DFT results

Formula; Space group; Functional; Volume [Å^3/atom]; expt.
BeCd₃Te₄; P-43m; HSEsol; 30.5; -
monoclinic FeAsO₄; -; r²SCAN+U; 12.5; volume = 12.36 Å³/atom (diffraction)
Ti₇Fe₉O₂₄; P1; r²SCAN+U+rVV10; 10.5; -
Mn₃Hf₂Ge; P6₃/mmc; r²SCAN; 16.1; -
AlGaN₂; Pmc2₁; HSE; 10.9; -
Na4Cu3GaO8; C2/m; r²SCAN+U; 10.9; -
Co₂Gd; Fd-3m; r²SCAN; 15.6; -
ZnHgMg₁₄O₁₆; P4/mmm; HSE; 9.7; -
Al₃Zr₃N; Fd-3m; r²SCAN; 16.5; -
NiGe₂; Cmce; r²SCAN; 14.8; -
Nb4H3Se2S6; P63/mmc; LDA; 15.3; -
Zr6MnBi2; P-62m; r²SCAN; 22.7; -